Simulation summary

- PtSb2S4 (space group C2/m): r2SCAN+rVV10 calculated minimum direct energy gap 1.15 eV
- CuInSe2 (space group P3m1): r2SCAN+rVV10 shear modulus of elasticity 10 GPa, Young's modulus E 30 GPa [experiment: CuInSe2 (I-42d): shear modulus = 21.81 GPa (polycrystal, 295 K, from pulse-echo speeds of sound); CuInSe2 (chalcopyrite, I-42d): Young's modulus = 68.8 GPa (ultrasound)]
- F$_{7}$PdScZn (space group No. 2): r²SCAN calculated band gap 2.5 eV
- NiSn$_{2}$Te$_{3}$ (space group No. 7): r2SCAN+rVV10 calculated band gap 0.0 eV
- TaTe$_{5}$Y$_{2}$ (space group No. 2): r2SCAN+rVV10 formation energy from the elements -1.1 eV per atom
- LiO$_{3}$Tc (space group No. 161): r²SCAN largest hopping integral in the frontier d bands 0.399 eV, variation in orbital energy among the frontier d orbitals 0.23 eV, bandwidth W of the frontier d manifold 3.11 eV, number of dimensions spanned by the strong hopping paths 3
- BiO$_{4}$Tl (space group No. 26): r²SCAN density 9.02 g/cm3, decomposition energy (negative if stable) 117 meV per atom, E$_{coh}$ per atom 3.38 eV per atom
- Ge2Si (space group Imma): r²SCAN total magnetic moment per atom 0.0 Bohr magnetons per atom
- Ta3Fe2Si (space group P-3m1): r²SCAN density 12.73 g/cm3, decomposition energy (negative if stable) 233 meV per atom, E$_{coh}$ per atom 6.44 eV per atom, D(E$_{F}$) 0.66 per eV per atom
- BaC$_{3}$Mg$_{2}$Y$_{2}$ (space group No. 11): r²SCAN (remark: the magnetic order is undecided) total magnetic moment per atom 0.0 Bohr magnetons per atom
- AgFeO$_{4}$Se (space group No. 2): r2SCAN+U+rVV10 total magnetic moment per atom 0.0 Bohr magnetons per atom
- AgNiSr (space group No. 11): r²SCAN (remark: the magnetic order is undecided) highest magnetic moment on any atom 0.81 μ_B, net magnetization 0.09 T, absolute spin polarisation at the Fermi level 37 %, energy of the lowest non-ferromagnetic order relative to the ferromagnetic state 0.0 meV per magnetic atom